formula, space group, system, theory, remark, result, expt.
In2GaAl2P5, R3m, +3.6% uniaxial strain along [1-100], DFT-HSE06, -, computed energy gap 1.71 eV, -
eta-AuSn4, "Ccce, no. 68", +1% biaxial strain parallel to (001), WC, -, electronic density of states near the Fermi level (within about 0.2 eV) 0.470 states/eV per atom, -
half-Heusler LuNiSb, -, -, DFT-PBEsol, -, a-axis lattice constant 6.174 angstrom; ρ 10.03 g/cm³; average nearest-neighbor distance 2.674 angstrom, "a = 6.226 Å (295 K, powder X-ray diffraction)"
PtMoSe3Te, "P3m1, no. 156", -, r2SCAN+rVV10, -, electronic density of states near the Fermi level (within about 0.2 eV) 0.529 states/eV per atom, -
ScAlN2, Pna21, -1.5% biaxial strain in the (100) plane, DFT-PBEsol, -, static dielectric constant 14.1, -
Y2InN3, "P-3m1, no. 164", at 5 GPa, GW (G0W0 from LDA), -, computed direct band gap 2.916 eV, -
Hf2GeSiS2, "P-4m2, no. 115", -, DFT-PBE, -, computed energy gap 0.00 eV, -
Fe2Co5Ni, "P4/mmm, no. 123", -, PW91, doubtful: it includes the strain energy of another functional's geometry, E_f 0.04 eV/atom, -